DFT results

HfNbSi (Ima2, No. 46) by DFT (LDA) -> density of states within about 0.2 eV of the Fermi energy 0.594 states/eV per atom
SrAg₂Zn (R3̄m, No. 166) by rev-vdW-DF2 -> atomic volume 23.9 Å³ per atom
SrMgS₂O₈ (P3̄m1, No. 164) by DFT-PBEsol -> enthalpy of formation -2.21 eV/atom
HfIr₃ (Pm3̄m, No. 221) by DFT-r2SCAN -> bulk modulus K 304 GPa [measured: bulk modulus = 279 GPa (powder, high-pressure X-ray diffraction)]
Rh₂CuAl (Fm3̄m, No. 225) by DFT (LDA) -> atomic volume 12.6 Å³ per atom
InGa₄AlP₆ (P3m1, No. 156) by TASK -> electron band mass 0.22 m₀
Ti₃Al₅ (P4/mmm, No. 123) by DFT-HSE06 -> enthalpy of formation -0.33 eV/atom
Y₂ScGaN₄ (Pmmm, No. 47) by DFT-PBEsol -> atomic volume 12.6 Å³ per atom
ZrZnCu₄ (F4̄3m, No. 216) by DFT-HSE06 -> density of states within about 0.2 eV of the Fermi energy 0.185 states/eV per atom, GH 60.73 GPa, E_Hill 157.5 GPa, second-order elastic constant C11 190.2 GPa, second-order elastic constant C12 98.45 GPa, second-order elastic constant C44 73.27 GPa
Au3AgZn4 (R-3m), at 5 GPa by MACE-MPA-0 (machine-learned potential) -> minimum optical phonon frequency ω_min at the Γ point (imaginary modes negative) 45.24 cm-1
Fe₂CrCSn (P4/mmm, No. 123), +3% axial strain in the [001] direction by DFT (LDA) -> magnetization M 0.83 μB per atom
BaZnAl3 (I-4m2) by optB86b-vdW -> density of states within about 0.2 eV of the Fermi energy 0.362 states/eV per atom
Ga₄BP₅ (I4̄, No. 82), lattice parameters set to Ga₄BAs₅ values by DFT-PBEsol -> calculated band gap 1.32 eV
PtSe (P42/mmc) by DFT-PBEsol -> bulk modulus K 120 GPa
LaCd₂HgSi (I4mm, No. 107) by DFT-r2SCAN -> density ρ 8.415 g/cm^3, mean NN distance 2.783 Å, unit-cell edge length a 4.438 Å, c-axis lattice parameter 11.87 Å, mean distance d_avg of the 4 nearest atoms from the Cd site 2.800 Å
Y₂TiInN (P4/mmm, No. 123) by r2SCAN+rVV10 -> magnetization M 0.36 μB per atom
B₂AsSb (R3m, No. 160), -3% axial strain in the [11̄00] direction by DFT-r2SCAN -> mean lateral strain ε_lat 0.456 %
In₂S₃ (R3̄c, No. 167), ε_biax = +1% in the (101̄0) plane by DFT-PBEsol -> minimum optical phonon frequency ω_min at the Γ point (imaginary modes negative) 61.12 cm-1
Sn5GeSi3C (Cm), at 0.5 GPa by DFT-PBEsol (remark: without LO-TO splitting) -> ω_max(Γ) 546 cm-1
Pd₃SeS₅ (R3, No. 146) by SCAN+rVV10 -> density of states within about 0.2 eV of the Fermi energy 0.244 states/eV per atom
Sc3MgAg2 (P4/mmm) by HISS -> atomic volume 21.4 Å³ per atom
Cs₂Sn₂O₃ (R3̄m, No. 166) by MACE-MPA-0 (machine-learned potential) -> second-order elastic constant C44 7.08 GPa, Poisson's ratio νH in the Hill approximation 0.186, longitudinal sound speed in the polycrystalline material 2.822 km/s, vt (polycrystal) 1.752 km/s, elastic Debye temperature θD 187.0 K
Zn₃PI₃ (Pm, No. 6), uniaxially strained by -3.6% along [100], zero transverse strain by DFT-PBEsol -> minimum optical phonon frequency ω_min at the Γ point (imaginary modes negative) 34.88 cm-1, one-third of the trace of the high-frequency dielectric tensor 6.316, directionally averaged long-wavelength refractive index 2.513
NaLi₂AsBr₆ (R3̄, No. 148) by DFT-r2SCAN -> minimum optical phonon frequency ω_min at the Γ point (imaginary modes negative) 62.70 cm-1, one-third of the trace of the high-frequency dielectric tensor 3.816, directionally averaged long-wavelength refractive index 1.954, ne − no -0.199